| Formula | Symmetry | System | Theory | Remark | Result | expt. |
|---|---|---|---|---|---|---|
| PbSnF₄ | C222₁ | - | PET-OMAD-S (machine-learned potential) | - | volume 17.5 Å³ per atom | - |
| ordered CdS₀.₁Se₀.₈Te₀.₁ | Cm | - | PBEsol | - | density 5.595 g/cm³; mean distance to the nearest neighbour 2.622 Å; lattice constant a 30.72 Å; lattice constant b 4.324 Å; lattice constant c 8.648 Å; β of the conventional cell 98.08 ° | - |
| NbWS₂Se₂ | P-6m2 | +3% uniaxial strain along [0001], other dimensions held | PBE+D3(BJ) | - | mean distance to the nearest neighbour 2.505 Å; shortest distance from Nb to its first shell of neighbours 2.573 Å; longest distance from Nb to its first shell of neighbours 2.573 Å | - |
| ordered LaGa₀.₅Al₀.₅O₃ | P4/mmm | at 5 GPa | PBEsol | - | volume 10.9 Å³ per atom | - |
| BiSbSe₃ | - | atomically thin sheet | MACE-MPA-0 (machine-learned potential) | - | lowest optical phonon at the zone centre (negative if imaginary) 42.89 cm⁻¹ | - |
| MoSSe | P-6m2 | - | PBE+rVV10L | - | electron effective mass 0.63 electron masses | - |
| MoWAl | I4mm | - | optB88-vdW | - | volume 15.7 Å³ per atom | - |
| ordered PbS₀.₅Se₀.₅ | P4/mmm | +2% uniaxial strain along [001] | HSE06@PBE | - | theoretical band gap 0.50 eV | unstrained PbS0.5Se0.5 (alloy, Fm-3m): band gap = 0.33 eV (300 K) |
| B4N3P | Imm2 | - | PBE+D3(BJ) | - | electron effective mass 0.63 electron masses | - |
| Sc2GaAlS6 | R3 | - | PBEsol | - | volume 19.2 Å³ per atom | - |
| ZrSSe | - | atomically thin sheet | HSE06 | - | ionization energy 6.43 eV | - |
| MgZn₅O₆ | Cm | -0.75% biaxial strain in the (001) plane | MACE-MPA-0+D3(BJ) (machine-learned potential) | - | volume 12.0 Å³ per atom | - |
| MgY₂GeS₆ | P-6m2 | at 4 GPa | LDA | - | density of states within about 0.2 eV of the Fermi level 0.307 states/eV per atom | - |
| 8H-SiC | P63mc | +0.8% uniaxial strain along [1-100] | PBE | - | electron effective mass 0.38 electron masses | unstrained SiC (alpha, wurtzite, P63mc): electron mass = 0.6 m_e (300 K) |
| Al₇P₃As₄ | C2 | -1% biaxial strain in the (001) plane | PBE | - | hole mass (harmonic mean over directions) 0.290 m_e; energy relative to the unstrained cell 1.983 meV/atom; mean in-plane stress, positive in tension -1.398 GPa | - |
| ordered Zn₀.₇₅Hg₀.₂₅Te | P6₃mc | - | PBEsol | without LO-TO splitting | highest zone-center phonon 182 cm⁻¹ | - |
| β-Co | - | - | r2SCAN | - | magnetic moment 1.83 μB per atom | saturation moment per atom = 1.7 μB (fcc, approximate value) |
| SnS₂ | - | atomically thin sheet | HSE06 | - | electron affinity 5.30 eV | - |
| ordered Cd₀.₅Zn₀.₅Te | P3m1 | - | MACE-MPA-0 (machine-learned potential) | without LO-TO splitting | highest zone-center phonon 156 cm⁻¹ | - |
| KBiO₂ | R-3m | - | PBE | - | lattice constant a 3.627 Å; lattice constant c 18.98 Å; density 6.455 g/cm³; mean distance to the nearest neighbour 2.546 Å | - |
| LaInO₃ | P3m1 | - | PBE | - | electron effective mass 0.28 electron masses | - |
| ZnGeTi₂O₆ | R3 | - | r2SCAN | - | lowest optical phonon at the zone centre (negative if imaginary) 66.45 cm⁻¹ | - |
| YCl3 | - | sheet | r2SCAN | - | electron affinity 3.12 eV | - |
| Cr₅NiTe₆ | P-3m1 | - | PET-OMat-S (machine-learned potential) | without LO-TO splitting | highest zone-center phonon 197 cm⁻¹ | - |